First-principles data

PtNiHf₅Ti [Pmm2] / SevenNet-0 (machine-learned potential) / atomic volume 18.6 Å³/atom
FeHfAs [P-62m], keeping the NbFeAs lattice / r²SCAN (remark: doubtful: it relaxed to a cell whose proportions differ from the given one's by over 8%) / bulk modulus 199 GPa
Al₃Fe₂RhTa₃ [P-62m], keeping the Hf₃RhFe₂Al₃ lattice / PBEsol / speed of sound (shear waves, polycrystal) 2.460 km s⁻¹ / θ_D from the mean sound velocity 328.8 K
C16H15 [P-1], at 0.5 GPa / r2SCAN+D3(BJ) / maximum distance from C to its first-shell neighbors 1.496 angstrom / relative volume change -3.965 %
magnesium niobate (MgNb₂O₆) [P-31m] / HSE06 / calculated energy gap 4.76 eV [experiment: MgNb2O6 (Pbcn): optical gap 4.2 eV (single crystal, 15 K, optical absorption edge)]
In3Y4BN8 [P3m1] / PBEsol / calculated minimum direct energy gap 0.453 eV
CuIr [Pm-3m] / PBEsol / N(E) within ~0.2 eV of E_F 1.491 states/eV per atom / average Fermi velocity 3.367 10⁵ m/s / degree of spin polarisation around E_F -1.40 % / G_H 60.68 GPa / Hill-averaged Young's modulus 169.3 GPa / C11 281.9 GPa
Ni₃Pt₄Pd [I4/mmm] / PBEsol (remark: without LO-TO splitting) / top zone-centre optical mode 250 1/cm